Simulation summary

| Crystal | Symmetry | System | Theory | Remark | Result | observed |
|---|---|---|---|---|---|---|
| ordered MnSe₀.₂Te₀.₈ | I4̄m2, #119 | ferromagnetic (110) planes stacked antiferromagnetically | DFT (PBEsol) | - | density 5.209 g/cm³; mean distance to the nearest neighbour 2.599 Å | - |
| K₂YBiS₄ | P2/m, #10 | - | DFT (PBEsol) | - | shear modulus (Hill average) 27.07 GPa; Young's modulus (Hill average) 67.53 GPa; Poisson's ratio (Hill average) 0.247; longitudinal speed of sound in a polycrystal 4.462 km/s; transverse speed of sound in a polycrystal 2.585 km/s | - |
| CH₆BF₄N₃ | R3m, #160 | under 1 GPa pressure | rVV10 | - | volume 8.5 Å³ per atom | CH6BF4N3 (R3m) at ambient pressure: volume = 9.73 Å³/atom (diffraction) |
| LuPt7 | Fm-3m | - | DFT (r2SCAN) | doubtful | density of states within about 0.2 eV of the Fermi level 0.954 states/eV per atom | - |